| formula | symmetry | method | calculated band-gap energy [eV] | experiment |
|---|---|---|---|---|
| Mg3CdTe4 | P-43m | r2SCAN+rVV10 | 2.4 | Mg3CdTe4 (alloy, F-43m): band gap 2.8 eV (film) |